MACE-MPA-0 (machine-learned potential) run on D024 Pt3Ti, point defect Bi_Ti (site 2 of 2), 1 out of 12 finished: substitution energy E_sub = 3.4 eV
PBEsol run on Nb2NiPt (C2/m) (remark: doubtful: the cell and its end members may not have kept one structure) finished: ΔE_mix vs. Pmma NbPt and Pmma NbNi = 17.80 meV per atom
SevenNet-0 (machine-learned potential) run on Cu3Pt4Sn (I4/mmm) finished: Voigt–Reuss–Hill shear modulus = 46.00 GPa, aggregate Young's modulus Y (VRH) = 127.8 GPa, C11 = 255.3 GPa, C12 = 165.5 GPa, C13 = 171.7 GPa, C33 = 216.8 GPa
PET-MAD-S 1.6 (machine-learned potential) run on β-CoHO2 finished: atomic volume = 8 A^3/atom; vs experiment: CoHO2 (P63/mmc): volume = 7.77 Å³/atom (diffraction)
HSE06 run on O6PtRa2Sc (Fm-3m), point defect Ir_Pt, 1 out of 4 (remark: doubtful: the cells may be in different spin or electronic states, so their differences needn't come from the stated change) finished: near-Fermi-level density of states (DOS, window half-width ≈ 0.4 eV) = 0.179 states/eV per atom
r²SCAN+D3(BJ) run on Mo2S8TiW (P3m1), point defect Cr_Mo (site 1 of 2), 1 out of 6 finished: length of lattice vector a = 3.194 Å, lattice parameter c = 24.49 Å, average bond length at the dopant site (6 nearest neighbors) = 2.326 Å, relative change in volume per atom = -0.763 %
SevenNet-0 (machine-learned potential) run on FeMnSi4 (P4/mmm), point defect Ge_Si (next to 4 Mn and 1 Si), 1 out of 36 finished: substitution energy E_sub = 0.4 eV
HSE06 run on CGe2Si4Sn (Cm) finished: atomic volume = 19 A^3/atom
r2SCAN run on AsCu5Sn (P4/mmm), neutral point defect V_As, 28-atom supercell finished: near-Fermi-level density of states (DOS, window half-width ≈ 0.4 eV) = 0.278 states/eV per atom
HSE06+D3(BJ) run on orthorhombic CuGeO3 (Pmma), C substituting for Ge, 1 in 6 (remark: not the ground state) finished: computed largest energy gap near the Fermi level = 3.376 eV, computed HOMO-LUMO energy gap ΔEHL = 3.376 eV, total spin moment ms of the cell = 6 μ_B, maximum site-projected spin moment = 0.750 μ_B; vs experiment: undoped CuGeO3 (orthorhombic chain germanate, Pmma): band gap = 3.5 eV (optical absorption)
HISS run on AuCa2ClO2 (R-3m) finished: C44 = 19.28 GPa, Poisson's ratio νH in the Hill approximation = 0.329, longitudinal sound speed in the polycrystalline material = 4.455 km/s, aggregate shear-wave velocity VS = 2.248 km/s, Debye temperature from elastic constants = 282.0 K
r2SCAN run on HgZnSe2 (P-4m2) finished: computed largest energy gap near the Fermi level = 0.360 eV, computed HOMO-LUMO energy gap ΔEHL = 0.360 eV
sX-LDA run on (11-20) Cd2Mg2S3Te surface (P3m1), t_film = 6.3 Å finished: electron affinity (EA) = 3.7 eV
MACE-MPA-0 (machine-learned potential) run on Ba2Ga4Ge3Zn (P-4m2), neutral point defect Ge_Ga (site 3 of 3), 30-atom simulation cell, with respect to the elemental phases finished: E_form = 0.2 eV
r²SCAN+SOC run on Y3MoC3 (Cmcm) finished: formation enthalpy = -0.5 eV per atom
PBEsol run on InNb15 (Pm-3m) finished: near-Fermi-level density of states (DOS, window half-width ≈ 0.4 eV) = 1.076 states/eV per atom
PBEsol run on CsNaSe (P4/nmm), Cd substituting for Na, 1 in 8 finished: substitution energy E_sub = 1.8 eV
MGGAC run on (11-20) AlAs3GaIn surface (P3m1), t_film = 4.1 Å finished: electron affinity (EA) = 3.6 eV
PBEsol run on PbCd3Se2S2 (Cm) finished: atomic volume = 27 A^3/atom
r2SCAN run on Pb7S6Se2Sn (P-1), point defect Ge_Pb (next to 5 S and 1 Se), 1 out of 14 finished: substitution energy E_sub = 1.1 eV
vdW-DF2 run on (010) BeGeN2 surface (Pna2_1), t_film = 14.8 Å finished: IP = 6.5 eV
LDA run on Ti3MoWRh (I4/mmm) finished: computed electronic band gap = 0.0 eV
rev-vdW-DF2 run on BiSbSnTe4 (P2/m) finished: electron effective mass = 0.12 mₑ
r2SCAN run on AlIn2P3 (Pm), neutral point defect P_i, 24-atom supercell finished: maximum host-atom displacement = 0.861 Å
HSE06 run on (001) silver selenate surface (Fddd), t_film = 15.7 Å finished: computed lowest direct band-gap energy E_dir = 2.535 eV
HSE06+D3 run on F2NbS2 (P-1), two-dimensional structure, 2 layers thick finished: electron affinity (EA) = 3.3 eV
r²SCAN+D3(BJ)-ATM run on Hf3InN (Cmcm), neutral point defect V_Hf (15-fold site), 30-atom supercell finished: near-Fermi-level density of states (DOS, window half-width ≈ 0.4 eV) = 0.503 states/eV per atom
BEEF-vdW run on GaLa2Ni2 (C2/c), point defect In_Ga, 1 out of 6 (remark: doubtful: it includes the strain energy of another functional's geometry) finished: substitution energy E_sub = 0.4 eV
PBEsol run on Al8CaY3 (R3m) finished: near-Fermi-level density of states (DOS, window half-width ≈ 0.4 eV) = 0.542 states/eV per atom
r²SCAN+SOC run on (110) InMg3Pd2 surface (P4/mmm), t_film = 4.4 Å finished: near-Fermi-level density of states (DOS, window half-width ≈ 0.2 eV) = 0.573 states/eV per atom
BEEF-vdW run on TiCo2Ni (P4/mmm), neutral Ni vacancy, 32-atom cell finished: near-Fermi-level density of states (DOS, window half-width ≈ 0.4 eV) = 0.882 states/eV per atom, spin polarisation of the electronic states near the Fermi level = -63.34 %, total spin moment ms of the cell = 13.55 μ_B, maximum site-projected spin moment = 1.063 μ_B
HSE03 run on (0001) americium(III) chloride surface (P6_3/m), t_film = 8.2 Å finished: maximum site-projected spin moment = 5.799 μ_B